Computed values

1. GaSe, sheet: HSE06 calculated band gap Eg 3.09 eV
2. zinc-blende SiGe (F-43m): LDA calculated band gap Eg 0.49 eV; vs expt.: Si0.5Ge0.5 (alloy, amorphous): optical gap 1.43 eV (film, hydrogenated a-Si,Ge:H, about 50 at.% Ge, magnetron sputtered, Tauc plot)
3. rhombohedral LaYI6 (lanthanum yttrium iodide) (R3): HSE06@PBE calculated band gap Eg 4.19 eV
4. rhombohedral ordered Si0.125Ge0.875 (R3): revTPSS calculated band gap Eg 0.00 eV
5. rhombohedral gallia (Ga2O3) (R-3): GGA-PBE calculated band gap Eg 2.42 eV; vs expt.: Ga2O3 (C2/m): band gap 4.9 eV (direct)
6. orthorhombic ordered Sn0.5Ge0.5O2 (Pmn21): PBEsol+D3 calculated band gap Eg 0.40 eV
7. fluorite calcium difluoride, (111) slab, film 12.7 angstroms in thickness: WC calculated band gap Eg 6.69 eV; vs expt.: bulk CaF2 (Fm-3m): band gap 11.8 eV
8. LiI (Fm-3m): HSE06@PBE calculated band gap Eg 5.18 eV; vs expt.: band gap 5.9 eV
9. ordered Cs0.5Rb0.5AuSe, thin (010)-oriented layer, ca. 11 Å thick, in the ordered crystal's own setting, outermost Rb sites occupied by Ag: RPBE calculated band gap Eg 1.09 eV
10. monoclinic ordered Sn0.5Ge0.5Se0.5S0.25Te0.25 (Pm): B3PW91 calculated band gap Eg 1.30 eV
11. TaNbMoWSe8 (Pmm2): rSCAN calculated band gap Eg 0.00 eV
12. trigonal ordered In0.5Ga0.5As0.5Sb0.5 (P3m1), (11-20) slab, film 6.4 angstroms in thickness: GGA-PBEsol calculated band gap Eg 0.36 eV
13. TiCrO4 (Cmmm), (010) surface, 13.0 Å film: WC calculated band gap Eg 0.00 eV
14. hexagonal magnesium telluride (MgTe) (P63mc), (10-10) slab, film 4.0 angstroms in thickness: PBE0@PBE calculated band gap Eg 4.27 eV; vs expt.: bulk MgTe (phase not stated): band gap 3.49 eV
15. monoclinic GeSi2N4 (P21/m), (010) slab, film 4.4 angstroms in thickness: GGA-PBE calculated band gap Eg 0.67 eV
16. hexagonal tungsten mononitride (WN) (P63mc), (10-10) slab, film 5.0 angstroms in thickness: AM05 calculated band gap Eg 0.00 eV
17. α-quartz GeO2 (P3121): r2SCAN+D3(BJ) calculated band gap Eg 4.10 eV; vs expt.: band gap 6.6 eV (hexagonal, quartz type)
18. orthorhombic BaSiN2 (Cmce), (001) slab, film 3.8 angstroms in thickness: HSE06@PBE calculated band gap Eg 2.40 eV; vs expt.: bulk BaSiN2 (Cmce): optical gap 4.1 eV (roughly, at an unstated temperature)
19. cubic mercury(II) telluride (HgTe) (F-43m), (110) slab, film 6.9 angstroms in thickness: HSE06 calculated band gap Eg 1.37 eV; vs expt.: bulk HgTe (F-43m): band gap 0.0 eV (300 K)
20. rhombohedral BiAsSe2Te (R3m): HSE06@PBE calculated band gap Eg 0.77 eV
21. α-quartz silicon(IV) oxide (P3221): HSE06 calculated band gap Eg 7.59 eV; vs expt.: band gap 9.0 eV (quartz, approximate)
22. tetragonal Ta-Ru-Al compound TaRu2Al (P4/mmm), (110) slab, film 6.6 angstroms in thickness: GGA-PBEsol calculated band gap Eg 0.00 eV
23. tetragonal LiBeAs (lithium beryllium arsenide) (P4/nmm), (100) slab, film 7.5 angstroms in thickness: LDA calculated band gap Eg 1.26 eV
24. antiperovskite potassium auride oxide: GGA-PBE calculated band gap Eg 0.52 eV